Calculated properties

Compound  Space group  Case  Method  Volume [Å³/atom]  lab value
ReC2  P6_3/mmc, no. 194  -  rSCAN  10  -
rock-salt zirconium(III) nitride  Fm-3m, no. 225  (001) in-plane biaxial strain of -1.5%  PET-MAD-S 1.6 (machine-learned potential)  12  unstrained ZrN (Fm-3m): volume 11.99 Å³/atom (diffraction)
HfTa3CN3  Amm2, no. 38  -  PET-OMat-S (machine-learned potential)  11  -
AuIn2  P-3m1  -  AM05  23  AuIn2 (Fm-3m): volume 22.91 Å³/atom (diffraction)
millerite (nickel sulphide)  R3m, no. 160  -  PBEsol  13  volume 13.96 Å³/atom (diffraction)
TiMoCo6  P-6m2, no. 187  (0001) in-plane biaxial strain of -1.2%  EAM (force field)  12  -
GeSiO4  P6_3, no. 173  -  PET-OMat-S (machine-learned potential)  17  -
Hf2NbCr2N5  R3m, no. 160  (0001) in-plane biaxial strain of -1%  MACE-MPA-0 (machine-learned potential)  10  -
Sn3GeO8  Immm  +1% biaxial strain in the (100) plane  rigid-ion Morse (force field)  11  -
HfTaNb2N4  P2/m, no. 10  at 2.5 GPa  PET-OMAD-S (machine-learned potential)  11  -
GaAlNP  P3m1, no. 156  (0001) in-plane biaxial strain of +0.8%  SevenNet-l3i5 (machine-learned potential)  16  -
ZrWO5  I4mm, no. 107  -  r2SCAN  20  -
TaMoRu3Co3  Pm, no. 6  -  r2SCAN  13  -
ZrNb3O8  Cmmm  -  PBE  12  -
Mn3Ga  Pm-3n  -0.5% uniaxial strain along [111]  PET-OMat-S (machine-learned potential)  12  -
LaAlO3 (lanthanum aluminium oxide)  I4/mcm, no. 140  -  PBE  11  LaAlO3 (Pm-3m): volume 11.11 Å³/atom (diffraction)
D8m pentamolybdenum trisilicide  -  -  PBEsol  14  volume 14.17 Å³/atom (diffraction)
Sr2NbSnO6  P4/mmm, no. 123  -  SevenNet-l3i5 (machine-learned potential)  14  -
SnSi2  Imm2, no. 44  -  GFN1-xTB (tight binding)  25  -
BaAl2ZrO6  R32, no. 155  -  rigid-ion Morse (force field)  11  -
TiO2  P6422  -3% biaxial strain in the (0001) plane  GFN1-xTB (tight binding)  17  unstrained TiO2 (P42/mnm): volume 10.41 Å³/atom (diffraction)
Li6ZnO4  P4_2/nmc, no. 137  -  RPBE  10  -
Co3Cu4  R-3m, no. 166  (0001) in-plane biaxial strain of +1%  PET-OMat-S (machine-learned potential)  12  -
In2Ga3AlN6  P3m1, no. 156  -  r2SCAN  13  -